{"compound": "Cu1 O3 Ti1", "space_group": "P-1", "system": "phosphorus-on-oxygen substitution (P_O) (site 3 of 3), 1/18 substitution", "method": "HSE06", "calculated widest gap near the Fermi level [eV]": 1.038, "calculated gap between filled and empty levels [eV]": 0.549, "net spin moment of the cell [μB]": 1, "largest spin moment on one atom [μB]": 0.727}
{"compound": "rhombohedral BiAlO3", "space_group": "R3c", "method": "evGW0@r2SCAN", "calculated widest gap near the Fermi level [eV]": 4.009, "calculated gap between filled and empty levels [eV]": 4.009}
{"compound": "N2 O6 Pd1", "system": "neutral nitrogen vacancy (V_N) in a sheet, periodic cell with 36 atoms", "method": "HISS", "calculated widest gap near the Fermi level [eV]": 3.998, "calculated gap between filled and empty levels [eV]": 3.998, "net spin moment of the cell [μB]": 1, "largest spin moment on one atom [μB]": 0.353}
{"compound": "2H ε-GaSe", "system": "boron-on-selenium substitution (B_Se) (site 1 of 2), 1/16 substitution", "method": "HSE06+D3(BJ)", "calculated widest gap near the Fermi level [eV]": 1.053, "calculated gap between filled and empty levels [eV]": 0.000, "largest spin moment on one atom [μB]": 0.054, "expt.": "undoped GaSe (P-6m2): band gap = 2.0 eV (300 K)"}
{"compound": "Hf1 Nb3 O6", "space_group": "R-3", "system": "lutetium-on-hafnium substitution (Lu_Hf), 1/4 substitution", "method": "r²SCAN", "remark": "doubtful: the moment doesn't fit the electron count, so bands are partly filled on this k-mesh", "calculated widest gap near the Fermi level [eV]": 1.173, "calculated gap between filled and empty levels [eV]": 0.000}
{"compound": "monoclinic YNbO4", "system": "lanthanum-on-yttrium substitution (La_Y), 1/8 substitution", "method": "RS-DDH", "calculated widest gap near the Fermi level [eV]": 5.797, "calculated gap between filled and empty levels [eV]": 5.797, "expt.": "YNbO4 (C2/c): optical gap = 4.4 eV (at an unstated temperature, from Tauc plots of transmittance, on a single crystal)"}
{"compound": "O3 Sn2 Zn1", "space_group": "Pmn21", "system": "neutral oxygen vacancy (V_O) (next to 2 Sn and 1 Zn), periodic cell with 24 atoms", "method": "HSE06", "calculated widest gap near the Fermi level [eV]": 1.300, "calculated gap between filled and empty levels [eV]": 1.300}
{"compound": "Cd4 Mg1 S8 Zn3", "space_group": "Pm", "method": "r²SCAN", "calculated widest gap near the Fermi level [eV]": 1.900, "calculated gap between filled and empty levels [eV]": 1.900}
{"compound": "In2 N3 Sc1", "space_group": "Cc", "system": "lead-on-indium substitution (Pb_In) (site 2 of 2), 1/12 substitution", "method": "LDA", "calculated widest gap near the Fermi level [eV]": 1.042, "calculated gap between filled and empty levels [eV]": 0.000}
{"compound": "Ca1 O6 V2", "space_group": "C2/m", "method": "HSE06", "calculated widest gap near the Fermi level [eV]": 4.598, "calculated gap between filled and empty levels [eV]": 4.598}
{"compound": "Pb8 Se5 Sn2 Te5", "space_group": "P1", "system": "sulfur-on-tellurium substitution (S_Te) (site 2 of 5), 1/10 substitution", "method": "HSE06", "calculated widest gap near the Fermi level [eV]": 0.549, "calculated gap between filled and empty levels [eV]": 0.549}
{"compound": "S1 Se2 Zn3", "space_group": "I-4m2", "system": "arsenic-on-selenium substitution (As_Se), 1/10 substitution", "method": "LDA", "remark": "doubtful: the moment doesn't fit the electron count, so bands are partly filled on this k-mesh", "calculated widest gap near the Fermi level [eV]": 1.111, "calculated gap between filled and empty levels [eV]": 0.000}